Calculated properties

* orthorhombic CaCr2O10P2 (No. 70): r2SCAN+U net magnetic moment μ 0.3 μB per atom
* triclinic Li4MnFe3B4O12 (No. 1): r2SCAN+U net magnetic moment μ 0.0 μB per atom
* orthorhombic In2CoSc5 (No. 55): DFT (r2SCAN) net magnetic moment μ 0.0 μB per atom
* Sr2Pb2CuFeO6 (Pmc21): r2SCAN+U net magnetic moment μ 0.0 μB per atom
* rhombohedral CrCuF6 (No. 148): r2SCAN+U net magnetic moment μ 0.1 μB per atom
* MnRhPuO6 (C2/c): r2SCAN+U net magnetic moment μ 0.7 μB per atom
* Mo3FePtN (P213): DFT (r2SCAN) net magnetic moment μ 0.5 μB per atom
* o-lithium manganese dioxide: r2SCAN+U net magnetic moment μ 0.0 μB per atom
* LaMnAl11O19 (P63mc): r2SCAN+U net magnetic moment μ 0.0 μB per atom
* triclinic V5P6O24Te (No. 1): r2SCAN+U net magnetic moment μ 0.1 μB per atom
* orthorhombic MgCuO2 (No. 65): r2SCAN+U net magnetic moment μ 0.0 μB per atom
* orthorhombic Ir5CoSc6 (No. 65): DFT (r2SCAN) net magnetic moment μ 0.0 μB per atom
* tetragonal VFr2Cl6 (No. 139): r2SCAN+U+rVV10 net magnetic moment μ 0.1 μB per atom
* monoclinic PuNi3Cs2F12 (No. 12): r2SCAN+U net magnetic moment μ 0.1 μB per atom
* tetragonal SnAlAg2Te4 (No. 82): r2SCAN+rVV10 net magnetic moment μ 0.0 μB per atom
* tetragonal AuNiV3 (No. 107): DFT (r2SCAN) net magnetic moment μ 0.0 μB per atom
* rhombohedral ULa3K4S8 (No. 166): r2SCAN+rVV10 net magnetic moment μ 0.0 μB per atom
* EuCrAmZrO6 (F-43m): r2SCAN+U net magnetic moment μ 1.6 μB per atom
* cubic GaCo4Y (No. 216): DFT (r2SCAN) net magnetic moment μ 1.1 μB per atom; vs measured: GaCo4Y (alloy, P6/mmm): saturation moment per atom 0.7167 μB (4 K, magnetisation to 9 T)
* tetragonal MnZn2PN4 (No. 121): DFT (r2SCAN) net magnetic moment μ 0.0 μB per atom
* Ti3TaMn2 (P4/mmm): DFT (r2SCAN) net magnetic moment μ 0.1 μB per atom
* orthorhombic UPO5H (No. 64): r2SCAN+U net magnetic moment μ 0.0 μB per atom
* Sc2VNi9 (P4/mmm): DFT (r2SCAN) net magnetic moment μ 0.0 μB per atom
* orthorhombic IrCr3Zr2 (No. 63): DFT (r2SCAN) net magnetic moment μ 0.3 μB per atom
* Mn2Si (I4/mmm): DFT (r2SCAN) net magnetic moment μ 0.0 μB per atom
* Rb2Pa(BO3)2 (R-3m): DFT (r2SCAN) net magnetic moment μ 0.0 μB per atom
* tetragonal Ru18Co2Ti9B8 (No. 127): DFT (r2SCAN) net magnetic moment μ 0.2 μB per atom
* tetragonal RuSnMnO6 (No. 102): r2SCAN+U net magnetic moment μ 0.1 μB per atom
* triclinic C12H20N2NiO12 (No. 2): r2SCAN+U+rVV10 net magnetic moment μ 0.0 μB per atom
* cubic ZnNi2Mn (No. 225): DFT (r2SCAN) net magnetic moment μ 1.2 μB per atom
* monoclinic Ga3AgSc3 (No. 12): DFT (r2SCAN) net magnetic moment μ 0.0 μB per atom
* Fr2AgF4 (Cmce): DFT (r2SCAN) net magnetic moment μ 0.1 μB per atom